First-principles data

We ran r2SCAN on CuBSeS (space group No. 24) and found that its formation enthalpy is -0.3 eV atom⁻¹.

When LaNiAl₂ (space group No. 63) is calculated with r2SCAN, the formation enthalpy is -0.6 eV atom⁻¹.

We ran PBE on K2Zr3Se6 (space group C2/m) (no spin) and found that its formation enthalpy is -1.4 eV atom⁻¹.

We ran r2SCAN on UIrGa (space group P-62m) and found that its formation enthalpy is -0.8 eV atom⁻¹.

We ran r2SCAN on ScRh6P4 (space group P-6) and found that its formation enthalpy is -1.0 eV atom⁻¹.

When HfV2Ru5Ge2 (space group R-3m) is calculated with r2SCAN, the formation enthalpy is -0.5 eV atom⁻¹.

When Zn₄SiTe₆ (space group No. 21) is calculated with r2SCAN+rVV10, the formation enthalpy is -0.4 eV atom⁻¹.

When Zn3TeSe2 (space group P3m1) is calculated with r2SCAN+rVV10, the formation enthalpy is -0.7 eV atom⁻¹.

When Cs₂Pa₆As₉ (space group No. 162) is calculated with PBE, the formation enthalpy is -0.8 eV atom⁻¹.

When LaTc3B2 (space group P6/mmm) is calculated with PBE, the formation enthalpy is -0.2 eV atom⁻¹.

We ran r2SCAN on ZrPtGa (space group No. 62) and found that its formation enthalpy is -1.0 eV atom⁻¹.

When CsPd₃Tl₂ (space group No. 164) is calculated with r2SCAN+rVV10, the formation enthalpy is -0.2 eV atom⁻¹.

When La3Bi (space group Pm-3m) is calculated with PBE, the formation enthalpy is -0.5 eV atom⁻¹.

When Ba2PCl (space group Fd-3m) is calculated with r2SCAN+rVV10, the formation enthalpy is -2.0 eV atom⁻¹.

When KZr2S2 (space group R-3m) (no spin) is calculated with r2SCAN, the formation enthalpy is -1.3 eV atom⁻¹.

When LaRhH (space group No. 63) is calculated with r2SCAN+rVV10, the formation enthalpy is -0.6 eV atom⁻¹.

We ran r2SCAN on TmNi2Si2 (space group I4/mmm) and found that its formation enthalpy is -0.9 eV atom⁻¹.

When PdAuZnGa (space group No. 129) is calculated with PBE, the formation enthalpy is -0.4 eV atom⁻¹.

We ran r2SCAN on anhydrous magnesium sulfate (space group No. 62) and found that its formation enthalpy is -2.1 eV atom⁻¹. Experiment gives MgSO4 (Pnma) a formation enthalpy of -1290 kJ/mol (powder, 298.15 K, HCl solution calorimetry by Ko and Daut).

We ran r2SCAN on CsCl-type LuPd (space group Pm-3m) and found that its formation enthalpy is -0.9 eV atom⁻¹.

We ran r2SCAN+rVV10 on Ta₂NbBi (space group No. 123) and found that its formation enthalpy is 0.0 eV atom⁻¹.

We ran r2SCAN on CuScSe₂ (space group No. 12) and found that its formation enthalpy is -1.3 eV atom⁻¹.

We ran r2SCAN+rVV10 on ThCr2Si2-type LuIr2Si2 (space group I4/mmm) and found that its formation enthalpy is -1.1 eV atom⁻¹.

When Na₂CaCl₄ (space group No. 55) is calculated with PBEsol, the formation enthalpy is -2.1 eV atom⁻¹.